Simulation summary

| Formula | Symmetry | System | Functional | Cell volume per atom [A^3/atom] | experiment |
|---|---|---|---|---|---|
| GeSi5 | P2/m, monoclinic | - | GGA-PBEsol | 20.5 | - |
| AgCd2AlTe4 | I-42m, tetragonal | pressurized to 1.5 GPa | HSEsol | 30.9 | - |
| orthorhombic SiS2 | - | -1.5% [100] uniaxial strain | HSE06+D3 | 25.9 | unstrained SiS2 (Ibam): volume 24.96 Å³/atom (diffraction) |
| B3GaP4 | P3m1, trigonal | - | DFT-LDA | 13.1 | - |
| Nb2Mo4IrAl | Pm | - | PET-OMAD-S (machine-learned potential) | 15.6 | - |
| Sn3HfO8 | Cmmm, orthorhombic | - | GGA-PBEsol | 12.3 | - |
| CsI2Cl | R-3m | - | GGA-PBEsol | 42.1 | - |
| Ti3As4 | Pnma, orthorhombic | - | HSE06 hybrid DFT | 18.0 | - |
| ZnSbSe | Pmn21, orthorhombic | - | GGA-PBEsol | 22.5 | - |
| MgGeP2 | I-42d | +0.8% uniaxial strain along [001] | DFT-LDA | 21.5 | - |
| Ti2MoGe2Si4 | C222, orthorhombic | - | HSEsol | 13.9 | - |
| HfZr3In2 | P-3m1 | - | r2SCAN meta-GGA | 22.2 | - |
| GeO | P213, cubic | - | PET-OMat-S (machine-learned potential) | 15.1 | - |
| MgMo2Au3 | P4/mmm | - | GGA-PBEsol | 16.1 | - |
| SnSi2 | I-4m2, tetragonal | - | PET-OMAD-S (machine-learned potential) | 24.4 | - |
| PbZnO2 | Pnma | at 8 GPa | GGA-PBEsol | 13.0 | - |